{"formula": "BaAlRuO6", "sg": "P312, no. 149", "xc": "r2SCAN meta-GGA", "net moment [μB/atom]": 0.00}
{"formula": "Ba2NiIrSi2", "sg": "P-4m2, no. 115", "xc": "r²SCAN+rVV10", "mean Bader basin volume (Ba) [Å³]": 38.8, "mean Bader basin volume (Ni) [Å³]": 13.8, "mean Bader basin volume (Ir) [Å³]": 24.5, "mean Bader basin volume (Si) [Å³]": 22.2}
{"formula": "VCrIr2", "sg": "P4/mmm, no. 123", "xc": "r2SCAN meta-GGA", "plasma frequency [eV]": 3.91, "rms Fermi velocity [×10⁵ m/s]": 3.61, "resistivity times mean free path [×10⁻¹⁶ Ω m²]": 12.9, "lowest plasma frequency [eV]": 3.77, "highest plasma frequency [eV]": 4.19, "resistivity times mean free path along best axis [×10⁻¹⁶ Ω m²]": 12.0}
{"formula": "T-50 B", "xc": "r2SCAN meta-GGA", "volume [Å³/atom]": 7.7, "measured": "volume = 8.12 Å³/atom (297 K, diffraction)"}
{"formula": "ScPTe", "sg": "Pmm2, no. 25", "xc": "r²SCAN+rVV10", "wavelength (dip in reflectance) [nm]": 420, "reflectance (dip in reflectance) [%]": 39}
{"formula": "Ir2ZnIn", "sg": "Fm-3m, no. 225", "xc": "r2SCAN meta-GGA", "interband ε2 (3 eV)": 11, "interband ε2 (5 eV)": 4.9}
{"formula": "HgCdSe2", "sg": "P3m1, no. 156", "xc": "HSE06 + SOC", "mean electron mass [m_e]": 0.06}
{"formula": "Hf2AlSn3", "sg": "Amm2", "xc": "r2SCAN meta-GGA", "field gradient Vzz (Al) [×10²¹ V/m²]": -1.60, "field gradient's asymmetry (Al)": 0.09, "quadrupole coupling size (Al) [MHz]": 5.67, "highest NQR line (Al) [MHz]": 1.70}